DFT results

formula  symmetry  functional  bulk modulus [GPa]  lab value
CaFe$_2$O$_4$ (calcium ferrite)  Pnma, no. 62  r2SCAN  178  bulk modulus 181 GPa (synchrotron powder diffraction in a diamond anvil cell)